TiWRu2 (P4/mmm, tetragonal), +1.5% equibiaxial strain in (001) by PBEsol => lattice parameter a 3.001 angstrom, unit cell dimension c 6.450 angstrom, D_calc 12.40 g/cm³, average distance from each atom to its closest neighbor 2.635 angstrom, shortest bond length from W to its first coordination sphere 2.729 angstrom, maximum first-shell bond length around tungsten 3.225 angstrom
Y2Mn2O7 (Fd-3m, cubic), +1.5% equibiaxial strain in (001) by SCAN => net magnetization 0.55 μB per atom [expt.: unstrained Y2Mn2O7 (Fd-3m): saturation moment per atom = 0.4818 μB (powder, 5 K, magnetization versus field)]
Ba2HfTaO6 (P4/mmm, tetragonal), -1.2% uniaxial deformation along [001] by PBE => strain energy 2.065 meV/atom, uniaxial normal stress (compression negative) -3.794 GPa
GeSiO4 (P-421m, tetragonal), +2.4% biaxial strain parallel to (001), zero out-of-plane strain by PBEsol => strain energy 14.24 meV/atom, mean in-plane stress σ_∥ (positive = tensile) 10.72 GPa
CoZn (P-6m2), +0.75% biaxial strain in the (0001) plane by WC => net magnetization 0.62 μB per atom
HfTiV2N4 (P2/m, monoclinic), +2% equibiaxial strain in (001) by PBE => theoretical E_gap 0.00 eV
SnSi2O6 (C222) by PW91 => theoretical minimum direct band gap 3.038 eV
Ba2CrNiO6 (P4/mmm, tetragonal) by PET-OMat-S (machine-learned potential) (remark: doubtful: it relaxed to a cell whose proportions differ from the given one's by over 8%) => elastic stiffness constant C44 79.84 GPa
LiBaLaTeO6 (F-43m, cubic), external pressure of 8 GPa by r²SCAN => mean atomic volume 12.1 Å³/atom
HfZr2Ni3Al3 (Amm2, orthorhombic), +3% equibiaxial strain in (001) by MACE-MPA-0 (machine-learned potential) => strain energy 17.07 meV/atom, mean in-plane stress σ_∥ (positive = tensile) 5.405 GPa
magnesium metasilicate (Imm2, orthorhombic), initial space group Cm by MS2 => formation enthalpy -2.76 eV/atom [expt.: MgSiO3 (enstatite, Pbca): formation enthalpy = -1548.9 kJ/mol, or -3.2107 eV/atom (298 K)]
Al3BAs4 (Cm, monoclinic) by PBEsol => effective mass of electrons 0.14 mₑ
Ge3SiC (R3m, rhombohedral), -3% uniaxial deformation along [0001] by PBEsol => strain energy 11.06 meV/atom, uniaxial normal stress (compression negative) -6.595 GPa
KNaGa2Te4 (I422, tetragonal), +1% uniaxial deformation along [110] by HSE06 => theoretical minimum direct band gap 1.336 eV
Pt4GeSi3 (Pm, monoclinic) by LDA => density of electronic states g(E) within roughly 0.2 eV on either side of the Fermi level 0.230 states/eV per atom
ZrWO2 (P-6, hexagonal), external pressure of 4 GPa by PBE => density of electronic states g(E) within roughly 0.4 eV on either side of the Fermi level 0.562 states/eV per atom
Th2BiPTe2 (P-4m2, tetragonal) by SevenNet-0 (machine-learned potential) => elastic stiffness constant C44 19.15 GPa, VRH Poisson's ratio 0.363, polycrystalline longitudinal sound velocity 3.284 km/s, polycrystalline transverse sound velocity 1.524 km/s, θ_D from the mean sound velocity 166.7 K
Ga (Fmmm) by SCAN => theoretical E_gap 0.00 eV [expt.: Ga (Cmce): band gap = 0 eV (a metal, no gap)]
MoSeTe (P-3m1) by PBE+rVV10L => mean atomic volume 23.1 Å³/atom
cubic PbTiO3 (Pm-3m), started as Pmmm by SCAN => mean atomic volume 12.2 Å³/atom [expt.: PbTiO3 (P4mm): volume = 12.67 Å³/atom (158 K, diffraction)]
In2AlGaP3As (Cm, monoclinic) by HSE06+D3(BJ)-ATM => theoretical E_gap 1.66 eV
PtNiSi4 (R-3m, rhombohedral) by PET-OMat-S (machine-learned potential) (remark: without LO-TO splitting) => highest-frequency Γ mode without LO–TO splitting 361 cm^-1
chalcopyrite cadmium germanium arsenide by PBE+D3(BJ) => formation enthalpy -0.04 eV/atom [expt.: formation enthalpy = -64.8 kJ/mol]
CoCu (P-6m2, hexagonal) by PBE => net magnetization 0.83 μB per atom